According to GGA-PBEsol, Ge3Si3VW2 (Cm, monoclinic) ((001) biaxial strain, ε = -1.5%) has a volume of 13.6 Å^3/atom. At the MACE-MPA-0 (machine-learned potential) level, CuMgO2 (P-6m2, hexagonal) shows a volume of 11.2 Å^3/atom. According to PBE+D3(BJ), Sb2Se3 (Pnma, orthorhombic) has a volume of 26.4 Å^3/atom. Experimentally, Sb2Se3 (Pnma) has a volume of 26.92 Å³/atom (diffraction). According to GGA-PBEsol, zinc-blende CdS (-1% [001] uniaxial strain) has a volume of 24.8 Å^3/atom. In the lab, unstrained CdS (F-43m) shows a volume of 24.81 Å³/atom (diffraction).